Q: What does GGA-PBE give for Cd2Sb2O7 in C2/m?
A: The lowest optical phonon frequency at Γ (imaginary shown as negative) is 69.86 cm⁻¹.

Task: estimate the MACE-MPA-0 (machine-learned potential) result for a freestanding sheet of niobium disulfide (NbS2).
Answer: formation energy per atom -1.03 eV per atom

Q: What does r²SCAN give for W3Ti3Nb2N8 in P3m1, #156 (+1% (0001) biaxial strain)?
A: The mean atomic volume is 10.4 Å3/atom.

Q: What does SevenNet-0 (machine-learned potential) give for AgCaAs in P63/mmc, #194 (constrained to the CaAuAs lattice)?
A: The VRH shear modulus G is 16.19 GPa, the isotropic Young's modulus in the Voigt–Reuss–Hill (VRH) scheme is 43.72 GPa, the elastic modulus C11 is 105.1 GPa, the elastic modulus C12 is 78.15 GPa, the elastic modulus C13 is 24.65 GPa and the elastic modulus C33 is 45.93 GPa.

Q: What does GGA-PBEsol give for TiSi5C6 in P3m1, #156 (remark: without LO-TO splitting)?
A: The ω_max(Γ) is 898 cm⁻¹.

Q: What does GGA-PBEsol give for Nb3BaO6 in R3m, #160 (uniaxial [0001] strain of -0.5%)?
A: The mean transverse strain ε_trans is 0.080 %.

Q: What does GGA-PBE give for AuMg3 in P63/mmc, #194 (remark: doubtful: the k-mesh, or the interpolation on it, may be too coarse)?
A: The DOS at the Fermi level is 0.265 states/eV per atom.

Task: estimate the GGA-PBE result for dhcp aluminum in P63/mmc, #194 (initial structure: P63/mmc).
Answer: B0 77 GPa
Experimentally, Al (Fm-3m) has a bulk modulus of 75 GPa (adiabatic).

Q: What does LAK give for SnPdRhMn in F-43m, #216 (P = 15 GPa)?
A: The net magnetization is 1.09 μB/atom.

Q: What does LDA give for WHfO4 in I-4m2, #119?
A: The lowest optical phonon frequency at Γ (imaginary shown as negative) is -78.07 cm⁻¹.

Task: estimate the GGA-PBEsol result for a freestanding sheet of HfSSe (+1.6% in-plane biaxial strain).
Answer: ionization potential 5.85 eV

Task: estimate the PBE+D3(BJ) result for ordered Mg0.5Cd0.5Te in I-42d, #122.
Answer: energy relative to the R3m phase 0.22 meV atom⁻¹

Task: estimate the GGA-PBEsol result for NbN in Fm-3m.
Answer: B0 337 GPa
Measurements on it find a bulk modulus of 292 GPa (single crystal, from measured single-crystal elastic constants).

Task: estimate the SevenNet-0 (machine-learned potential) result for Pb3S2Se in P-3m1, #164.
Answer: lowest optical phonon frequency at Γ (imaginary shown as negative) 32.64 cm⁻¹

Q: What does r²SCAN give for niobium arsenide (NbAs) in P63/mmc, #194?
A: The electronic density of states near the Fermi level (within about 0.2 eV) is 0.530 states/eV per atom and the average electron speed at the Fermi level is 2.643 10⁵ m/s.

Task: estimate the GGA-PBEsol result for Ru2WLi in Fm-3m, #225.
Answer: B0 244 GPa

Q: What does GGA-PBE give for Cu4AgAs3S4 in Pm, #6?
A: The formation energy per atom is -0.10 eV per atom.

Task: estimate the MACE-MPA-0+D3(BJ) (machine-learned potential) result for AlGaIn2O6 in Cm, #8.
Answer: B0 105 GPa

Task: estimate the GGA-PBEsol result for Zr3PbO4F6 in Fm-3m, #225 (P = 8 GPa).
Answer: length of lattice vector a 10.75 Å, ρ 7.052 g/cm³, mean nearest-neighbor separation 2.151 Å, shortest O nearest-neighbour distance 2.115 Å, longest center-to-vertex distance in the O coordination polyhedron 2.115 Å and dilatation ΔV/V -4.139 %

Q: What does SevenNet-0 (machine-learned potential) give for Sr2HfNbO6 in P4/mmm?
A: The VRH shear modulus G is 71.96 GPa and the isotropic Young's modulus in the Voigt–Reuss–Hill (VRH) scheme is 187.9 GPa.

Q: What does GGA-PBEsol give for TiW2HfO8 in P2/m, #10?
A: The net magnetization is 0.04 μB/atom.

Q: What does optB88-vdW give for zinc chloride (ZnCl2) in R-3m, #166?
A: The elastic modulus C33 is 36.46 GPa, the elastic modulus C44 is 6.88 GPa and the VRH Poisson's ratio is 0.304.

Task: estimate the SevenNet-l3i5 (machine-learned potential) result for Sn2ZnNi in P-3m1, #164 (-1% (0001) biaxial strain) (remark: without LO-TO splitting).
Answer: ω_max(Γ) 206 cm⁻¹

Q: What does GGA-PBE give for Fe2MnPt3Ni2 in Pmmm (remark: not the ground state)?
A: The electronic density of states near the Fermi level (within about 0.2 eV) is 0.815 states/eV per atom, the spin polarization around the Fermi energy is -35.81 % and the largest single-site spin moment (m_max) is 3.270 μ_B.